First-principles data

Ta<sub>3</sub>Nb<sub>2</sub>C<sub>5</sub> (C2/m) (+2% biaxial strain in the (001) plane) was studied in MACE-MPA-0 (machine-learned potential), where its mean atomic volume equals 11.6 Å3/atom.
CdAl<sub>2</sub>SnSb<sub>4</sub> (Cm) was studied in PBEsol, where its mean atomic volume equals 31.7 Å3/atom.
Within PBE+D3(BJ), NbMoSe3Te (P3m1) is found to have a mean atomic volume of 21.4 Å3/atom.
Within PBEsol, RuRhCo<sub>2</sub> (Cmmm) is found to have a mean atomic volume of 11.8 Å3/atom.
MnCoNi<sub>6</sub> (P4/mmm) (-0.8% biaxial strain in the (001) plane) was studied in PET-OMat-S (machine-learned potential), where its mean atomic volume equals 11.0 Å3/atom.
NbP (I4<sub>1</sub>md) (at 5 GPa) was studied in PBEsol, where its mean atomic volume equals 15.2 Å3/atom.
Within PBE, K<sub>2</sub>ZrWO<sub>6</sub> (P4/mmm) (-0.8% biaxial strain in the (100) plane) is found to have a mean atomic volume of 13.3 Å3/atom.
Hf<sub>2</sub>SSe<sub>2</sub>Te (P3m1) (at 2 GPa) was studied in PBE+D3(BJ), where its mean atomic volume equals 23.4 Å3/atom.
HfAl (P-6m2) (+2% uniaxial strain along [1-100]) was studied in vdW-DF-cx, where its mean atomic volume equals 19.4 Å3/atom.
GeSi<sub>3</sub>C<sub>4</sub> (P3m1) (-1% biaxial strain in the (0001) plane) was studied in r2SCAN, where its mean atomic volume equals 10.5 Å3/atom.
Within PET-OMat-S (machine-learned potential), La<sub>2</sub>Ru<sub>3</sub>Fe<sub>3</sub>Si<sub>4</sub> (P2/m) is found to have a mean atomic volume of 15.9 Å3/atom.
Within PET-MAD-S 1.6 (machine-learned potential), Ti<sub>3</sub>Mo<sub>5</sub>N<sub>8</sub> (Pmm2) is found to have a mean atomic volume of 9.9 Å3/atom.
Within rigid-ion Morse (force field), Ba<sub>2</sub>ZrSnO<sub>6</sub> (Fm-3m) (at 2 GPa) is found to have a mean atomic volume of 14.2 Å3/atom.
AlBNAs (R3m) was studied in PBEsol, where its mean atomic volume equals 12.4 Å3/atom.
In<sub>4</sub>P<sub>3</sub>Sb (Amm2) was studied in SevenNet-l3i5 (machine-learned potential), where its mean atomic volume equals 28.9 Å3/atom.
Within PBE+D3(BJ), WReS3Se (P3m1) is found to have a mean atomic volume of 18.0 Å3/atom.
Within PBE+D3(BJ), TiCl4 (P2/c) (-0.8% biaxial strain in the (001) plane) is found to have a mean atomic volume of 24.5 Å3/atom. In the lab, unstrained TiCl4 (P21/c) shows a volume of 29.62 Å³/atom (150 K, diffraction).
LaSc (P4/mmm) (+2% biaxial strain in the (001) plane) was studied in optB88-vdW, where its mean atomic volume equals 30.8 Å3/atom.
Within SevenNet-0 (machine-learned potential), Sc2BiAlO6 (R3) is found to have a mean atomic volume of 12.1 Å3/atom.
Within PET-OMAD-S (machine-learned potential), AgSn<sub>2</sub>Sb<sub>2</sub> (P-3m1) (at 2 GPa) is found to have a mean atomic volume of 23.6 Å3/atom.
CuPt-ordered Ga<sub>2</sub>PAs (at 1 GPa) was studied in PET-OMat-S (machine-learned potential), where its mean atomic volume equals 22.0 Å3/atom.
Within PBEsol, 33R-SiC (R3m) (-0.8% uniaxial strain along [0001]) is found to have a mean atomic volume of 10.3 Å3/atom. Experiment gives unstrained SiC (P3m1) a volume of 10.35 Å³/atom (diffraction).
NaAg4Sb2 (R-3m) (+1.5% uniaxial strain along [1-100]) was studied in PET-OMat-S (machine-learned potential), where its mean atomic volume equals 23.5 Å3/atom.
Within PBE, ScInN2 (R-3m) is found to have a mean atomic volume of 12.2 Å3/atom.
Mg2TiGeO6 (R3) was studied in MACE-MPA-0 (machine-learned potential), where its mean atomic volume equals 10.3 Å3/atom.
Within MACE-MPA-0 (machine-learned potential), YFeCu (Imma) is found to have a mean atomic volume of 16.6 Å3/atom.
GeHfO<sub>3</sub> (Amm2) was studied in PET-OMAD-S (machine-learned potential), where its mean atomic volume equals 13.6 Å3/atom.
Zn<sub>2</sub>Si<sub>2</sub>C<sub>3</sub> (R3m) was studied in PBE, where its mean atomic volume equals 11.5 Å3/atom.
Within PBE, NaLiP<sub>2</sub>F<sub>12</sub> (R-3m) is found to have a mean atomic volume of 14.0 Å3/atom.
NaLiGa2Se4 (C2221) (+0.5% uniaxial strain along [010]) was studied in PBEsol, where its mean atomic volume equals 25.5 Å3/atom.
B2 CsBr (at 3 GPa) was studied in PBEsol+D3, where its mean atomic volume equals 33.1 Å3/atom.
Within PET-OMAD-S (machine-learned potential), Si<sub>3</sub>As<sub>4</sub> (P6<sub>3</sub>/m) is found to have a mean atomic volume of 24.5 Å3/atom.